Computed values

Calculations on ordered Sc0.5In0.5N (space group P3m1) with GGA-PBEsol yield a bulk modulus B of 139 GPa. Calculations on SbAgF4 (space group R-3m) with SevenNet-0 (machine-learned potential) yield a bulk modulus B of 64 GPa. Calculations on CaMgS2 (space group R-3m) (lattice fixed to that of SrMgS2) with MACE-MPA-0 (machine-learned potential) yield a bulk modulus B of 41 GPa. In experiments on Pt (Fm-3m), the bulk modulus is 278 GPa. With GGA-PBE, we obtain for fcc Pt a bulk modulus B of 257 GPa.